Calculated properties

DFT-PBE predicts that NiAs-type manganese(II) selenide (remark: without LO-TO splitting) has a top zone-centre optical mode of 192 cm-1. PET-OMAD-S (machine-learned potential) gives TiTa2MoAl8 in Imm2 (remark: without LO-TO splitting) a top zone-centre optical mode of 366 cm-1. PET-MAD-S 1.6 (machine-learned potential) gives TiNbCN in P4/mmm (using the HfNbCN cell parameters) (remark: without LO-TO splitting) a top zone-centre optical mode of 484 cm-1. PET-OMAD-S (machine-learned potential) gives PdAuGe2 in Pmn21 (remark: without LO-TO splitting) a top zone-centre optical mode of 212 cm-1. DFT (LDA) predicts that Mg2SiGeO6 in R3 (+0.5% biaxial strain in the (0001) plane) (remark: without LO-TO splitting) has a top zone-centre optical mode of 742 cm-1. PET-MAD-S 1.6 (machine-learned potential) gives B2 nickel monoaluminide in Pm-3m (biaxially strained by +1.6% in the (110) plane) (remark: without LO-TO splitting) a top zone-centre optical mode of 305 cm-1. DFT-r2SCAN predicts that InScAl2N4 in P3m1 (external pressure of 6 GPa) (remark: without LO-TO splitting) has a top zone-centre optical mode of 803 cm-1. DFT-PBEsol gives CdSn3Te4 in P-43m (remark: without LO-TO splitting) a top zone-centre optical mode of 121 cm-1. PET-OMat-S (machine-learned potential) predicts that an isolated sheet of ordered In0.5Ga0.5Se (remark: without LO-TO splitting) has a top zone-centre optical mode of 253 cm-1. In experiments on Si0.5Ge0.5 (diamond-type random alloy, Fd-3m), the highest zone-centre phonon is 490 cm⁻¹ (film, 300 K, Raman scattering). AM05 predicts that zinc-blende SiGe in F-43m (+2.25% shear strain between [110] and [001]) (remark: without LO-TO splitting) has a top zone-centre optical mode of 416 cm-1. PET-OMat-S+D3(BJ) (machine-learned potential) gives InGaPAs in P3m1 (biaxially strained by +1% in the (11-20) plane) (remark: without LO-TO splitting) a top zone-centre optical mode of 331 cm-1. PET-MAD-S 1.6 (machine-learned potential) predicts that TiNb4C2N3 in R3m (remark: without LO-TO splitting) has a top zone-centre optical mode of 609 cm-1. Experiment gives GaSb (zinc blende, F-43m) a highest zone-centre phonon of 225.6 cm⁻¹ (Raman scattering). DFT (LDA) gives gallium(III) antimonide (GaSb) in P4/mmm (remark: without LO-TO splitting) a top zone-centre optical mode of 97 cm-1. PET-OMAD-S (machine-learned potential) gives K2TaVO6 in Fm-3m (remark: without LO-TO splitting) a top zone-centre optical mode of 865 cm-1. SevenNet-l3i5 (machine-learned potential) predicts that KBiO2 in P63/mmc (remark: without LO-TO splitting) has a top zone-centre optical mode of 410 cm-1. SevenNet-l3i5 (machine-learned potential) predicts that GdGa2AlO6 in Cm (remark: without LO-TO splitting) has a top zone-centre optical mode of 766 cm-1. PET-OMAD-S (machine-learned potential) predicts that ScInO3 in R3c (biaxially strained by -3% in the (0001) plane) (remark: without LO-TO splitting) has a top zone-centre optical mode of 651 cm-1. SevenNet-l3i5 (machine-learned potential) predicts that Pb2TiSnO6 in I4mm (remark: without LO-TO splitting) has a top zone-centre optical mode of 743 cm-1. DFT-PBEsol predicts that TiNi2Ag in Fm-3m (remark: without LO-TO splitting) has a top zone-centre optical mode of 236 cm-1. Measurements on unstrained KNbO3 (cubic, Pm-3m) find a highest zone-centre phonon of 815 cm⁻¹ (1180 K, LO3 mode, IR reflectance). PET-OMAD-S (machine-learned potential) predicts that potassium niobium oxide (KNbO3) in Pm-3m (biaxially strained by +0.75% in the (001) plane) (remark: without LO-TO splitting) has a top zone-centre optical mode of 472 cm-1. In the lab, BN (hexagonal, P63/mmc) shows a highest zone-centre phonon of 1370 cm⁻¹ (Lorentz oscillator parameters from literature infrared data). DFT-r2SCAN predicts that w-boron nitride in P63mc (remark: without LO-TO splitting) has a top zone-centre optical mode of 1145 cm-1. PET-MAD-S 1.6 (machine-learned potential) gives ordered In0.5Al0.5P in P-4m2 (biaxially strained by +1.6% in the (001) plane) (remark: without LO-TO splitting) a top zone-centre optical mode of 398 cm-1. DFT-r2SCAN predicts that CsCl-type MgPd in Pm-3m (+1% uniaxial strain along [001]) (remark: without LO-TO splitting) has a top zone-centre optical mode of 247 cm-1. DFT-r2SCAN predicts that an isolated sheet of zinc diiodide (ZnI2) (remark: without LO-TO splitting) has a top zone-centre optical mode of 212 cm-1. DFT-PBE predicts that TiSiC2 in R3m (remark: without LO-TO splitting) has a top zone-centre optical mode of 739 cm-1. In experiments on MoSSe (P3m1), the highest zone-centre phonon is 442 cm⁻¹ (film, 1 layer, 10 K, Raman). MACE-MPA-0+D3(BJ) (machine-learned potential) predicts that MoSSe in P-6m2 (ε_biax = +2% in the (0001) plane, all other strains zero) (remark: without LO-TO splitting) has a top zone-centre optical mode of 448 cm-1. DFT (LDA) predicts that Na2Zn3Te4 in P-43m (remark: without LO-TO splitting) has a top zone-centre optical mode of 282 cm-1. MACE-MPA-0 (machine-learned potential) gives SrAgAs in P63/mmc (+2.4% [1-100] uniaxial strain, lateral dimensions fixed) (remark: without LO-TO splitting) a top zone-centre optical mode of 157 cm-1. optB88-vdW gives Ba2AgSb in Fm-3m (biaxially strained by -1.5% in the (001) plane) (remark: without LO-TO splitting) a top zone-centre optical mode of 94 cm-1. MACE-MPA-0 (machine-learned potential) predicts that barium metagermanate (BaGeO3) in Amm2 (remark: without LO-TO splitting) has a top zone-centre optical mode of 691 cm-1. DFT-PBE predicts that MoSiC2 in P-4m2 (remark: without LO-TO splitting) has a top zone-centre optical mode of 696 cm-1. MACE-MPA-0 (machine-learned potential) gives an isolated sheet of ordered W0.5Mo0.5Se2 (ε_biax = +2% in plane) (remark: without LO-TO splitting) a top zone-centre optical mode of 310 cm-1.